Formula & Space group & System & Theory & Remark & net magnetization [μB per atom] & experiment \\
\hline
Li2NiMn3O8 & R-3m & -1% biaxial strain in the (0001) plane & DFT-HSE06 & not the ground state & 0.79 & unstrained LiNi0.5Mn1.5O4 (alloy, spinel): saturation moment per atom = 0.469 μB (4.2 K) \\
beta-Co & - & - & WC & - & 1.62 & saturation moment per atom = 1.7 μB (fcc, bulk phase value) \\
VTe2 & - & sheet & DFT-PBEsol & doubtful & 0.21 & - \\
MoSn$_{2}$Se$_{6}$ & C2/m, no. 12 & - & HSEsol & not the ground state & 0.17 & - \\
AgCrO2 & C2/m & -3% biaxial strain in the (100) plane, other dimensions held & DFT-PBEsol & - & 0.00 & - \\
ordered Mn$_{3}$In$_{0.5}$Ga$_{0.5}$C & P4/mmm, no. 123 & (001)-plane biaxial strain: -1.5% & DFT-PBE & - & 0.95 & - \\
CrMnTe$_{2}$ & Pnnm, no. 58 & - & DFT (LDA) & - & 0.00 & - \\
Ba$_{2}$CoIn$_{2}$O$_{6}$ & Cm, no. 8 & - & DFT-r2SCAN & - & 0.25 & - \\
VPt3 & Pm-3m & - & DFT-PBE & - & 0.31 & saturation moment per atom = 0.025 μB (4.2 K, high-field magnetization to 150 kOe) \\
Fe$_{3}$Mn$_{5}$Pt$_{8}$ & Amm2, no. 38 & - & DFT-r2SCAN & not the ground state & 2.04 & - \\
TiMnSi$_{2}$ & P2$_{1}$, no. 4 & - & DFT-r2SCAN & - & 0.27 & - \\
Rb$_{2}$CoNi$_{3}$F$_{10}$ & P$\bar{1}$, no. 2 & - & PBE+U & - & 0.56 & - \\
ZnRhCrO4 & P4322 & - & DFT-r2SCAN & - & 0.00 & - \\
Li$_{2}$MnO$_{2}$F & Cc, no. 9 & - & DFT-PBE & - & 0.67 & - \\
SmLa & Pm$\bar{3}$m, no. 221 & - & DFT-PBE & - & 3.41 & - \\
Mn$_{2}$CoPdNi$_{4}$ & Pmmm, no. 47 & - & DFT-PBEsol & - & 1.18 & - \\
Fe$_{3}$Sn & Pm$\bar{3}$m, no. 221 & - & revTPSS & - & 1.76 & Fe3Sn (P63/mmc): saturation moment per atom = 1.7 μB (single crystal, 2 K, SQUID magnetometry) \\
Ni3Pd & P-6m2 & - & DFT-PBEsol & - & 0.62 & Ni0.75Pd0.25 (alloy, Fm-3m): saturation moment per atom = 0.59 μB \\
Na6MnO4 & P63mc & - & DFT-r2SCAN & - & 0.45 & - \\
Ca$_{3}$FeTa$_{2}$O$_{9}$ & C2, no. 5 & - & DFT-r2SCAN & - & 0.27 & - \\
full-Heusler Rh$_{2}$MnSn & - & - & TPSS & - & 1.21 & saturation moment per atom = 0.775 μB (L21, spontaneous magnetisation at 4.2 or 5 K) \\
FeCo$_{2}$NiB$_{4}$ & Amm2, no. 38 & +2.4% uniaxial deformation along [001] & DFT-PBEsol & - & 0.04 & - \\
Co$_{6}$GeSi$_{5}$ & Pmm2, no. 25 & - & LAK & - & 0.34 & - \\
Ba$_{2}$CrReO$_{6}$ & Fm$\bar{3}$m, no. 225 & using the Sr$_{2}$CrReO$_{6}$ cell parameters & DFT-PBEsol & doubtful & 0.10 & - \\